Within r2SCAN, MgHf3B8 (space group P6/mmm) is found to have a volumetric mass density of 9.11 g/cc, a ΔE vs. competing phases of 21 meV per atom, a cohesive energy (E_coh) of 6.69 eV/atom and an electronic density of states at the Fermi level N(EF) of 0.12 per eV per atom.
Y2Pd (space group Pnma) was studied in PBEsol, where its K0 equals 67 GPa.
Cd3ZnO4 (space group P-43m) was studied in HSE06, where its theoretical direct band gap equals 1.22 eV, its volumetric mass density equals 6.41 g/cc and its ΔE vs. competing phases equals 42 meV per atom. Experimentally, Cd3ZnO4 (alloy, Fm-3m) has an optical gap of 2.8 eV.
Within r2SCAN, W4Ni2Rh3Ir7 (space group Pm) is found to have a formation energy of -0.30 eV/atom.